Calculated properties

NaCuI6 (P-1) by GGA-PBEsol => K0 8 GPa
FrRbMnF5 (Pmmm) by Hartree-Fock => K0 20 GPa
K2CdGeO4 (I-4) by GGA-PBEsol => K0 50 GPa
MgTaPd6 (P4/mmm) by r2SCAN meta-GGA => K0 173 GPa
Ti3ZrO (Pm-3m) by DFT-LDA => K0 162 GPa
CdSn3S4 (R-3m) by PET-OMAD-S (machine-learned potential) => K0 63 GPa
Nb2Co3Zn2 (R-3m), ferromagnetically ordered by GGA-PBEsol => K0 168 GPa
ScMnIr4 (F-43m) by SevenNet-0 (machine-learned potential) (remark: not the ground state) => K0 226 GPa
LaYSbP (R3m) by PET-OMAD-S (machine-learned potential) => K0 67 GPa
Ca3YTe4 (Cmmm) by r2SCAN meta-GGA => K0 46 GPa
Ti3WCoAl5 (P4mm) by PET-OMat-S (machine-learned potential) => K0 133 GPa
In2Ga3P4Sb (R3m) by BEEF-vdW => K0 58 GPa
ZnSiBiSb (I212121) by GGA-PBEsol => K0 51 GPa
Pd5Ni7 (Cmmm), in the Co5Ni7 lattice by MACE-MPA-0 (machine-learned potential) => K0 442 GPa
Ru4Pt (Immm) by PET-OMat-S (machine-learned potential) => K0 279 GPa
Cu3Ga (Fm-3m), in the Co3Ga lattice by r2SCAN meta-GGA => K0 202 GPa
Ag2Bi2O2SSe (P4mm) by rev-vdW-DF2 => K0 81 GPa
Cr6FeNi5 (Immm) by MEAM (force field) => K0 198 GPa
CsFeF6 (R-3) by PET-OMat-S (machine-learned potential) => K0 12 GPa
Ti4CrMoPt2 (P4/mmm), in the Ti4CrMoCo2 lattice by PET-OMat-S (machine-learned potential) => K0 252 GPa
Cd4SSe2Te (I-42m) by PET-MAD-S 1.6 (machine-learned potential) => K0 47 GPa
In2AlPAs2 (Imm2) by PET-OMat-S (machine-learned potential) => K0 57 GPa
YCuS2 (C2/m), in the YCuSe2 lattice by HSE06 hybrid DFT => K0 34 GPa
MnFe3Al4 (P4/mmm) by MACE-MPA-0 (machine-learned potential) => K0 135 GPa
CuAlS2 (P42/m), on the lattice of CuAlSe2 by GGA-PBEsol => K0 7 GPa; vs experimental value: CuAlS2 (I-42d): bulk modulus 99 GPa (300 K, X-ray diffraction under pressure)
Cr4MgGa (P4/nmm) by PET-OMat-S (machine-learned potential) (remark: not the ground state) => K0 90 GPa
MnCo3Pd2Ni2 (P-4m2) by PET-OMat-S (machine-learned potential) => K0 158 GPa
Sn2TeS6 (P-31m) by MACE-MPA-0+D3(BJ) (machine-learned potential) => K0 37 GPa
ZrTa3Al2 (Fmm2) by PET-OMAD-S (machine-learned potential) => K0 145 GPa
Heusler TiFe2Sn by DFT-LDA => K0 222 GPa
VNb2CN2 (P-3m1) by MACE-MPA-0 (machine-learned potential) => K0 273 GPa
AgPbSeF (P4/nmm) by vdW-DF3-opt1 => K0 66 GPa